DFT results

DFT-r2SCAN gives the (110) surface of Y2AuZn [Fm-3m] (10.0 Å film) a surface energy of 1.06 J/m².

DFT-r2SCAN predicts that a substitutional Cu impurity at the Si site (Cu_Si) in pyrite-type SiN2 (1 out of 8) has a substitution energy of 5.54 eV.

DFT-PBEsol predicts that monoclinic AgOF (010) [C2/m] (4.8-Å-thick slab) has a theoretical band gap of 0.22 eV.

r2SCAN+rVV10 gives the neutral vanadium vacancy (Vac_V) (site 1 of 2) in rhombohedral V2CGe [R3m] (28-site supercell) a density of states within about 0.4 eV of the Fermi level of 0.558 states/eV per atom.

DFT-r2SCAN predicts that a substitutional Al impurity at the Ga site (Al_Ga) in trigonal Sr3Ga3Ge2NbO14 [P321] (1 out of 6) has a theoretical widest gap near the Fermi level of 4.105 eV and a theoretical gap between filled and empty levels of 4.105 eV.

optB88-vdW predicts that GeBiSbTe4 [P21/m] has a hole mass (harmonic mean over directions) of 0.127 m_e.

DFT-PBEsol predicts that the (001) surface of CuSbS2 [C2/c] (8.0 Å film) has a mean distance to the nearest neighbour of 2.312 Å, a distance between the film's outermost nuclei of 5.331 Å and a shortest distance between two atoms of 2.219 Å.

DFT-r2SCAN predicts that neutral antisite In on the P sublattice (In_P) (site 4 of 4) in trigonal InAl5P4Sb2 [P3m1] (48-site supercell) has a density of states within about 0.4 eV of the Fermi level of 0.141 states/eV per atom.

DFT-HSE06 gives the neutral Mg vacancy (V_Mg) (14-fold site) in tetragonal Sr4Mg3Al [P4/mmm] (32-site supercell) a density of states within about 0.4 eV of the Fermi level of 0.674 states/eV per atom.

rev-vdW-DF2 predicts that orthorhombic BaMgAg (001) [Pnma] (4.5-Å-thick slab) has a density of states within about 0.2 eV of the Fermi level of 0.793 states/eV per atom.

DFT-r2SCAN predicts that a neutral Sn vacancy (site 5 of 5) in Sn5Ge3Si4 [P3m1] (36-atom cell) has a largest shift of a host atom of 2.567 Å.

DD-r2SCANH gives monoclinic zirconium trisulfide [P2_1/m] a theoretical widest gap near the Fermi level of 2.236 eV and a theoretical gap between filled and empty levels of 2.236 eV. In the lab, ZrS3 (P21/m) shows an optical gap of 2.17 eV (monoclinic, single crystal, optical transmission).

DFT-PBEsol predicts that the (101) surface of Pd4Bi3 [I4/mmm] (7.0 Å film) has a density of states within about 0.2 eV of the Fermi level of 0.470 states/eV per atom.

DD-RSH-CAM predicts that trigonal MgZn5S5Te [P3m1] has a theoretical widest gap near the Fermi level of 1.748 eV and a theoretical gap between filled and empty levels of 1.748 eV.

DFT-r2SCAN predicts that thortveitite-type manganese pyrovanadate has a volume of 12.4 Å³ per atom. Experiment gives it a volume of 12.85 Å³/atom (diffraction).

DFT-r2SCAN gives monoclinic Mg2CdSe3 (010) [Cc] (12.7-Å-thick slab) an electron affinity of 3.74 eV.

DFT-HSE06 predicts that a substitutional Cd impurity at the Tl site (Cd_Tl) in cubic Tl2ReCl6 [Fm-3m] (1 out of 8) (remark: not the ground state; doubtful: the cell's symmetry or starting geometry may have kept it from a lower structure) has a theoretical widest gap near the Fermi level of 1.547 eV and a theoretical gap between filled and empty levels of 1.547 eV.

DFT-r2SCAN gives monoclinic FrAgF5 [C2/m] a lattice constant a of 11.22 Å, a lattice constant b of 4.212 Å and a lattice constant c of 7.032 Å.

AM05 predicts that trigonal Y3Pd2Zn (10-10) [P-3m1] (4.3-Å-thick slab) has a work function of 2.14 eV.

vdW-DF2 predicts that monoclinic KOsOCl4 [C2/m] (remark: doubtful: it includes the strain energy of another functional's geometry) has a formation energy of -1.32 eV per atom.

DFT-HSE06 gives orthorhombic Pb5Se2Te3 (100) [Immm] (6.7-Å-thick slab) (remark: doubtful: the cells may differ in a second way, such as a distortion that only some of them made, so their differences needn't come from the stated change) an electron affinity of 4.01 eV.

DFT-HSE06 gives a substitutional Ni impurity at the N site (Ni_N) in pyrite platinum pernitride (1 out of 16) a theoretical widest gap near the Fermi level of 0.772 eV, a theoretical gap between filled and empty levels of 0.772 eV, a net spin moment of the cell of 1 μB and a largest spin moment on one atom of 0.737 μB.

r2SCAN+rVV10 predicts that Ga substituting for Ni in Ba3NiO4 [R-3c] (1 in 4) has a theoretical widest gap near the Fermi level of 1.051 eV and a theoretical gap between filled and empty levels of 0.000 eV.

DFT-r2SCAN predicts that ScGa2N3 [Cmc21] has a volume of 12.3 Å³ per atom.

PET-OMat-S (machine-learned potential) predicts that a substitutional Ag impurity at the In site (Ag_In) in wurtzite indium nitride (1 out of 18) has a substitution energy of 3.88 eV.

PET-OMat-S (machine-learned potential) gives the neutral N vacancy (V_N) in α-Y2NCl3 (24-atom host supercell, chemical potentials taken from the elemental phases) a formation energy of 4.35 eV.

rev-vdW-DF2 gives monoclinic Pb2PdCl6 (001) [P2_1/c] (16.1-Å-thick slab) an electron affinity of 4.84 eV.

r2SCAN+SOC gives monoclinic Ta5Pt (100) [C2/m] (4.8-Å-thick slab) (remark: doubtful) a density of states within about 0.2 eV of the Fermi level of 1.121 states/eV per atom.

DFT-PBEsol gives tetragonal Sc2TaNbPd12 [I4/mmm] a volume of 15.1 Å³ per atom.

r2SCAN+SOC predicts that a substitutional Sb impurity at the Sn site (Sb_Sn) (site 1 of 4) in rhombohedral SnGe [R3m] (1 out of 16) has a density of states within about 0.4 eV of the Fermi level of 0.148 states/eV per atom.

DFT-HSE06 predicts that a substitutional Ce impurity at the Sr site (Ce_Sr) in rock-salt strontium oxide (1 out of 16) (remark: doubtful: it includes the strain energy of another functional's geometry) has a substitution energy of -0.50 eV.

DFT-PBEsol predicts that triclinic CsLiCdO2 (010) [P-1] (11.2-Å-thick slab) has a surface energy of 0.54 J/m².